Computed values

| crystal | space group | case | theory | remark | result | observed |
|---|---|---|---|---|---|---|
| HfGeO4 | I41/a | - | revTPSS | - | lattice constant a 4.879 Å; lattice constant c 10.515 Å | a = 4.862, c = 10.497 Å (diffraction) |
| fluorite EuF2 | - | - | PBE0 | - | theoretical least direct gap 3.40 eV | - |
| hetaerolite (ZnMn2O4) | - | - | revPBE+D3 | - | spin moment of Mn 3.11 μB | - |
| AgVO2(IO3)2 | Pccn | - | r2SCAN+rVV10 | - | formation energy -0.97 eV per atom | - |
| Ni3TeO6 | R3 | - | RPBE | - | lattice constant a 5.198 Å; lattice constant c 14.140 Å | a = 5.109, c = 13.767 Å (292 K, diffraction) |
| K2SO4 | Pnma | - | BEEF-vdW | - | lattice constant a 7.661 Å; lattice constant b 5.907 Å; lattice constant c 10.321 Å | a = 7.478, b = 5.77, c = 10.071 Å (296 K, diffraction, on the paper's own axes) |
| L12 PdCu3 | - | - | r2SCAN+D3 | - | lattice constant a 3.646 Å | a = 3.7 Å (L1_2 (AuCu3 type), composition approximate) |
| CsSCN | Pnma | - | r2SCAN0 | - | lattice constant a 8.046 Å; lattice constant b 6.307 Å; lattice constant c 8.380 Å | a = 7.978, b = 6.332, c = 8.332 Å (diffraction, on the paper's own axes) |
| EuRu4Sb12 | Im-3 | - | HSE | - | volume 23.5 Å³ per atom | - |
| CuSO4 | Pnma | - | RPBE | it relaxed far from the starting structure | spin moment of Cu 0.56 μB | ordered moment = 0.8 μB (CuSO4 type, for Cu, neutron diffraction) |
| Ga4SnSe7 | Pc | - | LAK | - | lattice constant a 7.774 Å; lattice constant b 6.829 Å; lattice constant c 13.365 Å; cell angle β 106.13 degrees | a = 7.577, b = 6.666, c = 13.023 Å (293 K, X-ray diffraction, on the paper's own axes) |
| MnSiO3 clinopyroxene | - | - | HSEsol | - | theoretical least direct gap 4.06 eV | - |
| A15 V3Si | Pm-3n | - | PBE+D3 | - | volume 12.4 Å³ per atom | volume = 13.30 Å³/atom (diffraction) |
| CsBi3Se5 | Pnma | using the r2SCAN-rVV10 relaxed structure | G0W0 from r2SCAN | - | theoretical least direct gap 1.79 eV | - |
| cubic Laves phase LaAl2 | Fd-3m | - | PBE0 | - | elastic constant C33 152 GPa; elastic constant C44 40.9 GPa; elastic constant C66 40.9 GPa | - |
| β-AgI | P63mc | - | r2SCANh | - | isotropic shear modulus 5.06 GPa; isotropic Young's modulus 14.3 GPa; isotropic Poisson's ratio 0.415; elastic constant C11 34.9 GPa; elastic constant C12 25.6 GPa; elastic constant C13 23.3 GPa | shear modulus = 4.4 GPa (β), Young's modulus = 12 GPa (β), Poisson's ratio = 0.413 (wurtzite, 298 K, Hill average of measured single-crystal constants, ultrasonic pulse), C11 = 29.3 GPa (295 K), C12 = 21.3 GPa (295 K), C13 = 19.6 GPa (wurtzite, 298 K) |
| 413 MAX phase AlTi4N3 | - | - | PBE+D3 | without LO-TO splitting | highest zone-center phonon frequency 625 cm⁻¹ | highest zone-centre phonon = 592 cm⁻¹ (300 K, Raman scattering) |
| brucite Mg(OH)2 | P-3m1 | on the r2SCAN+rVV10 structure | RPA | - | formation energy -1.90 eV per atom | formation enthalpy = -924.66 kJ/mol (298 K) |
| MgB4 | Pnma | - | r2SCAN0 | - | lattice constant a 5.445 Å; lattice constant b 4.362 Å; lattice constant c 7.407 Å | a = 5.464, b = 4.428, c = 7.472 Å (diffraction, on the paper's own axes) |
| PbCrO4 | P21/c | - | HSE06+D3 | D3 may have made this false | formation energy -1.46 eV per atom | formation enthalpy = -930.9 kJ/mol (298.15 K) |
| spinel CoCr2O4 | Fd-3m | - | revTPSS | - | theoretical band gap 1.27 eV | band gap = 2.5 eV (single crystal, 10 K, optical conductivity onset from reflectivity) |
| cubic Sc2O3 | Ia-3 | - | optB86b-vdW | - | elastic constant C33 274 GPa; elastic constant C44 87.5 GPa; elastic constant C66 87.5 GPa | - |
| CeCo3B2 | P6/mmm | - | HSEsol | - | Debye temperature 572 K | Debye temperature = 505 K (calorimetric, T^3 term of low-temperature specific heat) |
| Cd2SiO4 | Fddd | - | BEEF-vdW | - | formation energy -1.86 eV per atom | - |
| rhombohedral BiFeO3 | R3c | - | AM05 | in its own antiferromagnetic order | net magnetic moment 0.00 μB per atom | BiFeO3 (perovskite): saturation moment per atom = 0.01 μB (in a saturating field, 5 K, weak ferromagnetism of canted antiferromagnet, epitaxial film, SQUID magnetometry) |
| Ho-211 (BaHo2CuO5) | - | - | GGA-PBEsol | - | formation energy -2.82 eV per atom | - |
| SiS2-type BeBr2 | - | - | PET-OMat (a learned potential that was trained on PBE), at its own relaxed structure and not DFT's | - | formation energy -1.06 eV per atom | formation enthalpy = -353.7 kJ/mol (298 K) |
| CdI2-type TiCl2 | P-3m1 | - | BLYP | it relaxed far from the starting structure; in its own antiferromagnetic order | net magnetic moment 0.00 μB per atom | - |
| BiCu3S3 | P212121 | - | BEEF-vdW | - | lattice constant a 6.852 Å; lattice constant b 7.962 Å; lattice constant c 10.537 Å | a = 6.706 Å (300 K, powder XRD, on the paper's own axes) |
| cubic BAs | F-43m | - | vdW-DF-cx | - | elastic constant C33 271 GPa; elastic constant C44 147 GPa; elastic constant C66 147 GPa | C44 = 149 GPa (cubic, single crystal, 298 K) |
| LaOBr | P4/nmm | structure from r2SCAN relaxation | PBE0 | - | theoretical band gap 6.02 eV | band gap = 5.35 eV (powder, diffuse reflectance) |
| fluorite-type HgF2 | - | - | r2SCAN0 | - | formation energy -1.68 eV per atom | formation enthalpy = -422.6 kJ/mol (fluorite (C1), 298.15 K) |